Calculated properties

Task: estimate the r2SCAN+rVV10 result for schafarzikite-type ZnSb2O4.
Answer: cell volume per atom 15 A^3/atom
Measurements on it find a volume of 15.28 Å³/atom (diffraction).

Q: What does Boltzmann equation in the hybrid HSE06+D3 give for MoAs2Te2 (P3m1) (temperature: 300) (remark: without scattering by electrons)?
A: The average κ_L at room temperature (HSE06, BTE) is 11.21 W m-1 K-1, the smallest principal value of the HSE06 BTE lattice thermal conductivity tensor at room temperature is 2.02 W m-1 K-1 and the κ_L,max/κ_L,min at room temperature (HSE06, BTE) is 7.84.

Task: estimate the r2SCAN result for HfTe (P4/nmm).
Answer: lowest principal value of ρ_e-ph at room temperature from the r2SCAN functional 71.20 uOhm cm, ρ_max/ρ_min over crystal directions in r2SCAN 2.07, phonon-limited resistivity at 77 K from the Ziman formula (r2SCAN) 17.46 uOhm cm, phonon-limited (1/ρ)(dρ/dT) at room temperature from r2SCAN 0.346 % per K, Drude relaxation time at room temperature (r2SCAN) 8.9 fs and plasma energy ħω_p (r2SCAN) 2.53 eV

Task: estimate the isotropic Eliashberg theory in r2SCAN result for Y6Al2BC (Fm-3m) (spin-orbit: if heavy).
Answer: T_c (isotropic Migdal–Eliashberg) 2.2 K

Task: estimate the r2SCAN result for the (031) surface of YNbB4 (Pmmm).
Answer: electron work function 3.5 eV

Q: What does r2SCAN with the gap of HSE06, with independent particles give for CaAg2S2 (P-3m1)?
A: The film k at 193 nm is 1.70 and the n_film(193 nm) is 2.45.

Task: estimate the HSE06, with r2SCAN's spin-orbit correction result for KSbS2 (C2/c) (wavelength: 355, thickness: 2000, diameter: 80, bias: 5, gap: HSE06, bands: semilocal).
Answer: theoretical photodiode band gap 2.12 eV

Task: estimate the r2SCAN result for hexagonal BaTiO3 (P63/mmc).
Answer: shear modulus 85 GPa and Young's modulus 216 GPa
In experiments on BaTiO3 (P4mm), the shear modulus is 37 GPa (298 K) and the Young's modulus is 110 GPa (ceramic, poled).

Q: What does G0W0 from PBEsol give for LiPtIn2 (Fm-3m) (start: PBEsol)?
A: The PBEsol+G0W0 quasiparticle lifetime of electrons 2 eV above the Fermi level is 15.9 fs, the inelastic mean free path λ for electrons at 2 eV from one-shot GW with a PBEsol starting point is 13.5 nm, the PBEsol+G0W0 quasiparticle lifetime of holes 2 eV below the Fermi level is 10.9 fs, the hole inelastic mean free path at 2 eV (G0W0 on top of PBEsol) is 8.1 nm and the inelastic mean free path λ for electrons at 5 eV from one-shot GW with a PBEsol starting point is 3.3 nm.

Q: What does Boltzmann equation in r2SCAN give for AgGaSn2P4 (I-4) (temperature: 300, grain: 50)?
A: The mean κ_lat at room temperature obtained by solving the phonon Boltzmann equation with r2SCAN force constants is 14.57 W m-1 K-1, the minimum over directions of the lattice thermal conductivity κ_l at room temperature from r2SCAN Boltzmann transport is 13.96 W m-1 K-1, the highest-to-lowest directional ratio of lattice thermal conductivity κ_l at room temperature obtained by solving the BTE with r2SCAN force constants is 1.07, the mean phonon Γ/ω at room temperature (r2SCAN BTE) is 0.49 %, the off-diagonal share of the lattice thermal conductivity at room temperature from r2SCAN Boltzmann transport is 0.37 % and the r2SCAN orientationally averaged lattice thermal conductivity κ_lat for 50 nm grains at room temperature is 3.8 W m-1 K-1.

Task: estimate the r2SCAN, with independent particles result for PaNi4As2 (P42/mnm).
Answer: film k at 365 nm 2.17 and n_film(365 nm) 2.35

Q: What does r2SCAN+rVV10 give for the Rh3InBi2(20-21) surface (P6/mmm)?
A: The surface formation energy is 1.1 J m⁻².

Task: estimate the r2SCAN result for MgAgP (F-43m).
Answer: ΔH_f -0.2 eV atom⁻¹

Task: estimate the r2SCAN result for the Mo5Ir3(001) surface (Amm2).
Answer: surface formation energy 2.4 J m⁻²

Q: What does r2SCAN+rVV10 give for Ba2OI2 (Ibam)?
A: The ΔH_f is -2.5 eV atom⁻¹.

Task: estimate the SCAN result for MgV2Pt3Ge3 (Imm2).
Answer: magnetic moment 0.0 μB per atom

Task: estimate the HSE06 result for KNbO2 (P63/mmc).
Answer: theoretical VBM–CBM gap 1.9 eV

Q: What does r2SCAN+rVV10 give for the Pb2Bi2Te2Se3(0001) surface (P-3m1)?
A: The surface formation energy is 0.1 J m⁻².

Q: What does r2SCAN give for the MgBeBN(0001) surface (P-3m1)?
A: The surface formation energy is 1.6 J m⁻².

Task: estimate the HSE06 result for Cs2Si2O3Se2 (P-43m).
Answer: theoretical smallest valence-to-conduction band separation at the same k-point 4.32 eV, theoretical E_gap with SO coupling 4.23 eV, density ρ 3.09 g/cm^3 and formation energy with respect to competing phases 57 meV/atom

Q: What does DD-RSH-CAM with spin-orbit coupling give for SrTi(BO3)2 (R-3)?
A: The theoretical difference between the lowest direct and fundamental band gaps (E_dir − E_g) in DD-RSH-CAM is 0.11 eV.

Task: estimate the vdW-DF-cx result for WTc2H (Immm).
Answer: cell volume per atom 12 A^3/atom

Q: What does r2SCAN give for GeC3Cl (P-3m1)?
A: The ΔH_f is -0.3 eV atom⁻¹.

Task: estimate the r2SCAN result for Na2Cd3GeTe3Se3 (P1).
Answer: shear modulus 12 GPa and Young's modulus 32 GPa